DFT results

SnGe (F-43m) (-1.5% biaxial strain in the (001) plane) was studied in DFT (PBEsol), where its N(E) within ~0.2 eV of EF equals 0.043 states/eV per atom, its Hill shear modulus equals 31.12 GPa, its VRH Young's modulus equals 79.07 GPa, its strain energy per atom equals 3.878 meV/atom, its average in-plane stress (σxx + σyy)/2 (tensile > 0) equals -1.392 GPa and its νH equals 0.270.

Within DFT (PBEsol), Ga4As3Sb (I-42m) is found to have a Debye temperature derived from elastic moduli of 309.3 K.

Experiment gives unstrained B6La (Pm-3m) a volume of 10.26 Å³/atom (diffraction). B₆La (Pm3̄m, cubic) (+1% uniaxial strain along [001]) was studied in DFT (PBEsol), where its cell volume per atom equals 10.2 Å^3/atom.

Measurements on BN (hexagonal (layered), P63/mmc) find a smallest direct gap of 6.42 eV (film, 300 K, photocurrent excitation spectroscopy). BN (Fmm2, orthorhombic) (at 4 GPa) was studied in GW (G0W0@PBE), where its calculated direct gap Eg,dir equals 6.100 eV.

Within DFT (PBEsol), LiSe₂Y (R3̄m, rhombohedral) is found to have an elastic constant C33 of 68.79 GPa, an elastic constant C44 of 22.08 GPa, a νH of 0.243, a longitudinal acoustic velocity (polycrystalline average) of 4.191 km s⁻¹, a vt (polycrystal) of 2.442 km s⁻¹ and a Debye temperature derived from elastic moduli of 286.8 K.

Al3P2Sb (I-4m2) (+0.8% biaxial strain in the (001) plane) was studied in PBE+D3, where its calculated direct gap Eg,dir equals 1.178 eV.

In experiments on unstrained SeZn (zinc blende, F-43m), the highest zone-centre phonon is 205 cm⁻¹ (powder, 300 K, Raman scattering). SeZn (+2.4% biaxial strain in the (001) plane) was studied in DFT (PBEsol) (remark: without LO-TO splitting), where its ω_max(Γ) equals 203 cm-1.

In experiments on O2Ti (I41/amd), the volume is 11.36 Å³/atom (diffraction). anatase O₂Ti (I4₁/amd, tetragonal) was studied in PET-OMAD-S (machine-learned potential), where its cell volume per atom equals 11.3 Å^3/atom.

rock-salt BaS (Fm3̄m, cubic) was studied in PET-OMAD-S (machine-learned potential), where its νH equals 0.274, its longitudinal acoustic velocity (polycrystalline average) equals 4.170 km s⁻¹, its vt (polycrystal) equals 2.327 km s⁻¹ and its Debye temperature derived from elastic moduli equals 243.1 K.

Within DFT (PBEsol), CaP₂Zn₂ (P3̄m1, trigonal) is found to have a harmonic mean of the directional hole effective masses of 0.216 m_e.

ordered Hf₀.₅Ti₀.₅N (R3m, rhombohedral) (on the lattice of HfZrN2) was studied in rVV10, where its N(E) within ~0.2 eV of EF equals 0.480 states/eV per atom and its mean magnitude of the group velocity on the Fermi surface equals 4.064 10⁵ m/s.

In experiments on B2Sc (P6/mmm), the volume is 10.08 Å³/atom (diffraction). AlB2-type B₂Sc was studied in r2SCAN meta-GGA, where its cell volume per atom equals 10.1 Å^3/atom.